Benchmark for MgS2C2O6F6 (R-3)

### Lattice constant c
| source | value | notes |
|---|---|---|
| HSE06+D3 | 30.7 Å | calculated |
| measured | 31.033 Å | synchrotron X-ray powder diffraction |

### Lattice constant a
| source | value | notes |
|---|---|---|
| HSE06+D3 | 5.019 Å | calculated |
| measured | 5.049 Å | synchrotron X-ray powder diffraction |